Ca₃CrN₃ [Cmcm, orthorhombic], neutral vacant Ca site (Va_Ca) (site 1 of 2), 28-atom cell | DFT-PBEsol (remark: doubtful: differences from other cells or methods may come from unequal k-meshes, smearings or other settings) | maximum atom-resolved spin moment: 0.259 μB
CaMgZn₂Al₂ [P3̄m1, trigonal], Ga dopant on a Zn site (Ga_Zn), 1 in 12 | DFT-HSE06 | energy of substitution: -0.31 eV
LiGeSe₂ [P1̄, triclinic] | DSH | calculated largest energy gap near the Fermi level: 2.601 eV | calculated energy gap between occupied and unoccupied states: 2.601 eV; vs experiment: band gap = 2.08 eV (UV-visible-NIR diffuse reflectance)
La₆IrTe₂ [P31m, trigonal], P dopant on a Te site (P_Te), 1 in 6 | r²SCAN+SOC | mean density of states in a window of roughly ±0.4 eV centred on EF: 0.997 states/eV per atom
YMnC₂ [P6₃/mmc, hexagonal], neutral vacant C site (Va_C), 32-atom cell | DFT-r2SCAN | mean radial displacement of the defect's first coordination shell (positive outward): 0.067 Å | largest displacement of a host atom: 0.097 Å
ordered Hf₀.₁₂₅Ti₀.₈₇₅N [C2/m, monoclinic] | r²SCAN+SOC | mean density of states in a window of roughly ±0.4 eV centred on EF: 0.416 states/eV per atom
Y₃NiGa₃Sn₂ [P6̄2m, hexagonal] | SOGGA (remark: doubtful: it includes the strain energy of another functional's geometry) | ΔHf: -0.70 eV atom⁻¹
Ti₂Ni [Fd3̄m, cubic], Pt dopant on a Ni site (Pt_Ni), 1 in 8 | DFT-HSE06 | mean density of states in a window of roughly ±0.4 eV centred on EF: 0.465 states/eV per atom
ordered W₀.₅Mo₁.₅N [P4̄m2, tetragonal], neutral N self-interstitial (Nᵢ), 24-atom cell, from the pure elements | DFT-PBEsol | E_f: -0.60 eV
Sc₃PdNi₂ [P4/mmm, tetragonal], (110) slab, 6.7 Å film | WC | mean density of states in a window of roughly ±0.2 eV centred on EF: 0.713 states/eV per atom
ordered Ge₃.₅Si₂.₅C [R3m, rhombohedral] | MACE-MPA-0 (machine-learned potential) | isotropic shear modulus μ (Hill approximation): 37.59 GPa | Young's modulus (Voigt–Reuss–Hill average): 97.66 GPa | stiffness matrix element C11: 127.2 GPa | stiffness matrix element C12: 52.73 GPa | stiffness matrix element C13: 50.87 GPa | stiffness matrix element C33: 170.5 GPa
Cs₂NaFeBr₆ [I4/mmm, tetragonal] | DFT-r2SCAN (remark: not the ground state) | maximum atom-resolved spin moment: 4.010 μB
α-Y₂Si₂O₇, neutral vacant O site (Va_O) (site 2 of 14), 44-atom cell | DFT-HSE06 | mean radial displacement of the defect's first coordination shell (positive outward): -0.237 Å | largest displacement of a host atom: 0.238 Å
ZnB4O7 [Cmcm], Ge substituting for B (site 1 of 2), 1 in 16 | DFT-PBEsol | total spin magnetic moment of the cell: 0.999 μB | maximum atom-resolved spin moment: 0.350 μB
Ba₆Os₂N₆O [R3̄, rhombohedral], neutral O self-interstitial (Oᵢ), 30-atom cell | DFT-PBEsol | mean density of states in a window of roughly ±0.4 eV centred on EF: 0.500 states/eV per atom | spin polarisation near the Fermi level: 10.48 % | total spin magnetic moment of the cell: 1.598 μB | maximum atom-resolved spin moment: 0.269 μB
Y2FePt3Ge4 [P-4m2], Ir substituting for Pt (4-fold site), 1 in 12 | r²SCAN-L | mean density of states in a window of roughly ±0.4 eV centred on EF: 0.489 states/eV per atom
La2NiCuGe4 [C2], Ga substituting for Ge (site 2 of 4), 1 in 16 | DFT-r2SCAN | energy of substitution: 0.14 eV
KLi₂SbSe₄ [I4̄2m, tetragonal], (100) slab, 7.0 Å film | DFT-PBEsol | EA: 4.18 eV
PdNiGe [P4/nmm, tetragonal], Au dopant on a Pd site (Au_Pd), 12.5% Au | HSE12s | mean density of states in a window of roughly ±0.4 eV centred on EF: 0.235 states/eV per atom
LaNiBi [P6₃/mmc, hexagonal], In dopant on a Bi site (In_Bi), 1 in 12 | r²SCAN+SOC (remark: doubtful: it includes the strain energy of another functional's geometry) | energy of substitution: 0.96 eV
Rh₂Pt₇ [P3̄1m, trigonal], (101̄0) slab, 8.2 Å film | DFT-PBEsol | mean density of states in a window of roughly ±0.2 eV centred on EF: 1.946 states/eV per atom
Sc₂S [P6₃mc, hexagonal], Cl dopant on a S site (Cl_S), 1 in 8 | DFT-HSE06 | energy of substitution: 1.56 eV
TiPtAu [I4mm, tetragonal], neutral vacant Pt site (Va_Pt), 27-atom cell | v2-sregTM (remark: doubtful: the average over energy may be far from the value at the Fermi level itself, and can even change the other way) | mean density of states in a window of roughly ±0.4 eV centred on EF: 0.481 states/eV per atom
Nb₂B₃ [Cmcm, orthorhombic] | DFT-PBEsol | volume: 9.9 Å³ per atom
WPt5 [R32], neutral W-on-Pt antisite (next to 9 Pt and 3 W), 24-atom cell, Pt-rich | PET-OMat-S (machine-learned potential) | E_f: 1.17 eV
RbMgCrF₆ [P312, trigonal] | AM05+U | maximum atom-resolved spin moment: 2.960 μB
Cd2MgZn3S6 [Pm] | DFT-r2SCAN (remark: doubtful: it includes the strain energy of another functional's geometry) | ΔHf: -1.03 eV atom⁻¹
Ba2PdCuP2 [P-6m2], (11-20) surface, 8.3 Å film | DFT-PBEsol | mean density of states in a window of roughly ±0.2 eV centred on EF: 0.584 states/eV per atom
In6P4SbAs [C222] | DFT-r2SCAN | directionally averaged hole effective mass (harmonic mean): 0.104 m_e | highest phonon frequency at q = 0 for the cell used in the calculation: 320.3 cm^-1 | mixing energy relative to In₃P₂As and In₃P₂Sb in the I4̄m2 structure: 2.640 meV per atom
CsRu₂As₂ [I4/mmm, tetragonal], neutral interstitial O (Oᵢ), 25-atom cell | DFT-r2SCAN | largest displacement of a host atom: 0.166 Å
ZrIrAs [P6̄2m, hexagonal] | DFT-HSE06 | calculated Eg: 0.00 eV
CrRu₂ [Pnma, orthorhombic], (100) slab, 10.3 Å film | DFT (LDA) | E_vac − EF: 4.48 eV